Within GW (G₀W₀@PBE), stishovite (O2Si) (uniaxial [100] strain of -1%) is found to have a computed band gap of 8.4 eV. In the lab, unstrained O2Si (P42/mnm) shows an optical gap of 8.75 eV (single crystal, 290 K, optical absorption threshold).

B2PSb (R3m) (+3% biaxial strain in the (0001) plane, other dimensions held) was studied in GW (G₀W₀@PBE), where its computed band gap equals 1.1 eV.

Within DFT (PBEsol), InN3ScY (P3m1, no. 156) is found to have a computed band gap of 1.1 eV.

ordered AgIn0.5Ga0.5 (P4/mmm, no. 123) (in the Ag2InSn lattice) was studied in DFT (PBEsol), where its computed band gap equals 0.0 eV.

As2CaCd2 (P-3m1, no. 164) (in the CaZn2As2 lattice) was studied in DFT (PBEsol), where its computed band gap equals 0.5 eV.

Within PBE+D3(BJ), zinc-blende AlAs (biaxially strained by -1.5% in the (001) plane) is found to have a computed band gap of 1.3 eV. In the lab, unstrained AlAs (F-43m) shows a band gap of 2.16 eV (approximate).

CN2NbTi2 (I4mm, no. 107) was studied in optB86b-vdW, where its computed band gap equals 0.0 eV.

cubic K3Bi (Fm-3m) (on the lattice of K3Sb) was studied in HSE06@PBE, where its computed band gap equals 1.0 eV.

zinc-blende ZnSe (F-43m) (-0.8% uniaxial strain along [001]) was studied in rev-vdW-DF2, where its computed band gap equals 1.0 eV. In experiments on unstrained ZnSe (F-43m), the band gap is 2.8 eV (bulk).

cubic BaF2 was studied in GW (G₀W₀@PBE), where its computed band gap equals 9.7 eV. Measurements on it find a band gap of 11.0 eV (cubic fluorite).

Within GW (G₀W₀@PBE), NaCl-type SSr (uniaxial [001] strain of -0.5%) is found to have a computed band gap of 3.9 eV. When unstrained SSr (Fm-3m) is measured, the band gap is 4.1 eV.

B1 ClLi was studied in DFT (PBE), where its computed band gap equals 6.3 eV. In experiments on it, the band gap is 9.5 eV (NaCl structure, approximate value).

Within DFT (PBE), ordered Sn0.5Ge0.5O2 (I-4m2, no. 119) (biaxially strained by -4.5% in the (100) plane, cell otherwise fixed) is found to have a computed band gap of 2.0 eV.

Within SCAN, zinc-blende InP (F-43m) (+3% uniaxial strain along [001]) is found to have a computed band gap of 0.9 eV. Experiment gives unstrained InP (cubic (-43m), F-43m) a band gap of 1.35 eV.

Within DFT-LDA, ordered W0.25Mo0.75 (P2/m, no. 10) is found to have a computed band gap of 0.0 eV.

Within r2SCAN+rVV10, YRh2Ge2 (I4/mmm) is found to have a computed band gap of 0.0 eV.

3C-CSi (uniaxial [110] strain of +1%) was studied in HSE06 hybrid DFT, where its computed band gap equals 2.2 eV. Experiment gives unstrained CSi (β (cubic, diamond-type), F-43m) a band gap of 2.2 eV.

Within GFN1-xTB (tight binding), hexagonal diamond Si (P6_3/mmc, no. 194) ([1-100], [11-20] shear strain component = +2.25%) is found to have a computed band gap of 0.3 eV. In experiments on unstrained Si (4-layer polytype, P63/mmc), the band gap is 1.2 eV (optical transmission).

Within r2SCAN meta-GGA, B2 LaMg (uniaxial [001] strain of +2%) is found to have a computed band gap of 0.0 eV. In the lab, unstrained LaMg (Pm-3m) shows a band gap of 0 eV (a metal, no gap).

GeSbTi (P4/nmm, no. 129) was studied in r2SCAN meta-GGA, where its computed band gap equals 0.0 eV.

K2Se (Fm-3m) (on the lattice of K2Te) was studied in HSE06@PBE, where its computed band gap equals 2.6 eV.

KSe3Br (R3m) was studied in HSE06@PBE, where its computed band gap equals 2.0 eV.

Within HSE06@PBE, CaF2 (Fm-3m) (at 8 GPa) is found to have a computed band gap of 10.0 eV. In the lab, CaF2 (Fm-3m) at ambient pressure shows a band gap of 12.0 eV (298 K).

Within GW (G₀W₀@PBEsol), Al3BN4 (P-43m, no. 215) is found to have a computed band gap of 4.7 eV.